{"formula": "BaAg4Sb2", "sg": "R-3m", "case": "on the lattice of SrAg4Sb2", "xc": "HSE06", "calculated energy gap [eV]": 0.0}
{"formula": "α-Zr2N2S", "case": "uniaxial [0001] strain of -1.6%", "expt.": "Zr2N2S (P63/mmc): optical gap 2.9 eV (film, nanostructure, 99 nm, ellipsometry)", "xc": "HSE06", "calculated energy gap [eV]": 1.5}